Computed values

half-Heusler FeZrTe by r2SCAN meta-GGA => ρ 8.21 g/cm³, energy relative to competing phases 250 meV atom⁻¹, cohesive energy Ec 4.65 eV per atom
trigonal intermetallic MgCu2Al in P3m1 by r2SCAN meta-GGA => energy relative to competing phases 18 meV atom⁻¹, density of states at the Fermi energy 0.23 per eV per atom
BaPtP in P-6m2 by r2SCAN+rVV10 => calculated Eg 0.00 eV [experiment: BaPtP (P213): band gap 0 eV (a metal, no gap)]
trigonal Nd2Mg3O2Br8 in P-3m1, temperature: 300 by Boltzmann equation in r2SCAN+rVV10 => average lattice thermal conductivity at room temperature from the Boltzmann transport equation with r2SCAN 4.26 W/m·K, lattice thermal conductivity along the least conductive direction at room temperature (BTE, r2SCAN) 0.38 W/m·K, max/min LTC anisotropy at room temperature (DFT-r2SCAN + BTE) 16.17, average frequency-normalised phonon linewidth at room temperature (Boltzmann transport, r2SCAN) 4.3 %, fractional contribution of intermode tunnelling to κph at room temperature from the phonon Boltzmann equation in r2SCAN 3 %